DFT results

Crystal, Space group, Method, Elastic shear modulus [GPa], Young's modulus [GPa], experiment
schafarzikite (FeSb2O4), -, r2SCAN+U+rVV10, 17, 46, -
orthorhombic Ti2NbC3, Pnma, DFT-r2SCAN, 211, 506, -
tetragonal RbCaSb, P4/nmm, r2SCAN+rVV10, 10, 26, -
orthorhombic Rb2NiCr2Te4, Fmmm, r2SCAN+rVV10, 10, 26, -
YFeBC, Pmc21, DFT-r2SCAN, 94, 228, -
tetragonal Ba2FeCoZn2As4, P-4m2, DFT-r2SCAN, 31, 78, -
rhombohedral Ta3C2, R-3m, DFT-r2SCAN, 178, 444, -
GdFeO3-type lanthanum titanium trioxide, -, DFT-r2SCAN, 73, 191, -
FeRu2P3, Pnma, DFT-r2SCAN, 114, 286, -
rhombohedral LiYZrON2, R3m, r2SCAN+rVV10, 69, 176, -
tetragonal Li2BeGeO4, I-4, DFT-r2SCAN, 65, 163, -
K2SrTc2O5F2, P4/nmm, DFT-r2SCAN, 55, 142, -
tetragonal Mn4Hg, I4/m, DFT-r2SCAN, 43, 109, -
WC-type NbN, P-6m2, DFT-r2SCAN, 226.2, 553, "NbN (hexagonal epsilon-NbN, P63/mmc): shear modulus 200.5 GPa (ceramic, 300 K, ultrasonic interferometry); NbN (hexagonal): Young's modulus 480 GPa"
CdGa2Bi2Se, P63mc, r2SCAN+rVV10, 22, 56, -
Y3HfPt4PbBi3, I222, DFT-r2SCAN, 48, 125, -
CsMg(BF4)3, R-3, DFT-r2SCAN, 6, 15, -
NaInGeAs, R-3m, r2SCAN+rVV10, 29, 70, -
orthorhombic Co3MnO4, Pmn21, r2SCAN+U, 34, 93, -
monoclinic In2AlTe3, C2/m, r2SCAN+rVV10, 12, 29, -
cubic AgGe4As3, P-43m, DFT-r2SCAN, 11, 31, -
triclinic CNF5, P1, r2SCAN+D4, 3, 7, -
orthorhombic V3PdAu2, Pmmn, DFT-r2SCAN, 55, 144, -
cubic ScTiCo2, Fm-3m, DFT-r2SCAN, 77, 193, -